First-principles data

We ran r2SCANh on Ag2TeO3 [P21/c] and found that its theoretical least direct gap is 3.11 eV, its theoretical band gap with spin-orbit coupling is 2.91 eV, its density is 7.07 g/cm³ and its energy above competing phases is 25 meV/atom.
When orthorhombic-I zirconium(IV) oxide is calculated with HSE06, the theoretical least direct gap is 5.52 eV. In the lab, ZrO2 (monoclinic, P21/c) shows a smallest direct gap of 5.3 eV (electron energy loss spectroscopy).
We ran r2SCAN0 on rocksalt lithium chloride and found that its theoretical least direct gap is 9.11 eV, its density is 2.13 g/cm³ and its energy above competing phases is -2072 meV/atom. In the lab, LiCl (Fm-3m) shows a band gap of 9.5 eV (rock-salt, approximate) and a density of 2.07 g/cm³ (cubic, 298 K).
We ran HSE06 on Li2AgF6 [No. 14] and found that its theoretical least direct gap is 2.25 eV.
We ran r2SCAN+D4 on La4SbO4I [No. 12] and found that its theoretical least direct gap is 0.76 eV.
When GaBAs2 [I-42d] is calculated with HSE06, the theoretical least direct gap is 1.63 eV.
We ran HSE06 on Mn3O2Te [No. 72] and found that its theoretical least direct gap is 0.84 eV.
We ran HSE06 on hexagonal FeInO3 [P63/mmc] and found that its theoretical least direct gap is 3.10 eV.
When LaNdMn2As2Te2 [No. 156] is calculated with HSE06 (remark: 4f levels left out), the theoretical least direct gap is 1.57 eV and the theoretical band gap with spin-orbit coupling is 0.67 eV.
When Cd2Ga3P3Se2 [No. 44] is calculated with r2SCAN+rVV10, the theoretical least direct gap is 1.50 eV.
We ran r2SCAN+rVV10 on BiSc3Te6 [No. 12] and found that its theoretical least direct gap is 1.28 eV.
When AgNiPS4 [No. 62] is calculated with r2SCAN+rVV10, the theoretical least direct gap is 0.84 eV.
We ran HSE06 on AlGe3N5 [No. 12] and found that its theoretical least direct gap is 2.63 eV and its density is 4.87 g/cm³.
When Ca2ZrO4 [P21/c] is calculated with HSE06, the theoretical least direct gap is 5.71 eV.
When LiTaNb2N4 [Pbcn] is calculated with r2SCAN, the theoretical least direct gap is 0.24 eV.
When (C4H4N2)(As4O6)2 [No. 12] is calculated with HSE06+D3, the theoretical least direct gap is 4.31 eV, the density is 3.16 g/cm³ and the energy above competing phases is 153 meV/atom.
When TaNbO4 [No. 109] is calculated with HSE06, the theoretical least direct gap is 1.41 eV.
When CaGaBr3 [R-3c] is calculated with HSE06, the theoretical least direct gap is 4.21 eV and the theoretical band gap with spin-orbit coupling is 4.19 eV.
We ran HSE06 on Bi2Mn2O3S2 [No. 119] and found that its theoretical least direct gap is 2.41 eV.
We ran HSE06 on Al2(CN2)3 [No. 167] and found that its theoretical least direct gap is 4.21 eV.
We ran r2SCAN on CuGa2Si2N5 [No. 36] and found that its theoretical least direct gap is 1.31 eV.
When manganous sulfide [No. 194] is calculated with HSE06, the theoretical least direct gap is 2.88 eV.
When MgScZrN3 [No. 63] is calculated with HSE06, the theoretical least direct gap is 1.56 eV and the theoretical band gap with spin-orbit coupling is 1.26 eV.
We ran HSE06 on CuGaAlPN4 [No. 82] and found that its theoretical least direct gap is 3.88 eV and its theoretical band gap with spin-orbit coupling is 2.98 eV.